DFT results

crystal	symmetry	case	experiment	functional	theoretical bandgap [eV]
ordered In0.5Ga0.5N	P-4m2, No. 115	-	In0.5Ga0.5N (alloy, wurtzite, P63mc): band gap 1.75 eV (film, 295 K, optical absorption)	GW (G0W0@PBE)	0.90
ordered Na2S0.5Se0.5	Amm2, No. 38	-	-	HSE03	2.09
Au6CdZrSe6	R3, No. 146	-	-	HSEsol	1.12
B20 RuSi	-	-	band gap 0.31 eV (activated resistivity)	revPBE	0.23
α-Sn	Fd-3m	at 3 GPa	Sn (α (gray tin), Fd-3m) at ambient pressure: band gap 0.0 eV (zero-gap)	AM05	0.00
ordered LiZn0.5Cd0.5P	P-4m2, No. 115	uniaxial strain ∥ [100]: +2%	-	PBE+D3(BJ)	0.83
PdNb2S6	-	2D sheet	-	PBEsol	0.00
β-tin Si	I4_1/amd, No. 141	(001)-plane biaxial strain: -1%	unstrained Si (Fd-3m): band gap 1.1 eV (bulk)	GFN1-xTB (tight binding)	0.00
HfSnO4	P4/mmm, No. 123	under 8 GPa pressure	-	GW (G0W0@LDA)	2.37
Li7NbO6	R3, No. 146	-	-	r²SCAN	4.28
SnSi7	Amm2	-	-	vdW-DF-C09	0.15
GeSi7	P-4m2	-	-	HSE06@PBE	1.07
ScAlN2	P4/mmm	+3% biaxial strain in the (100) plane	-	PBE	0.65
HfCSi4N8	Pm, No. 6	-	-	r²SCAN+rVV10	2.03
CoAl4	I4/m, No. 87	uniaxial strain ∥ [001]: +1.6%	-	PBE	0.00
TiSO5	Pnma, No. 62	(001)-plane biaxial strain: -0.8%	-	r²SCAN	2.60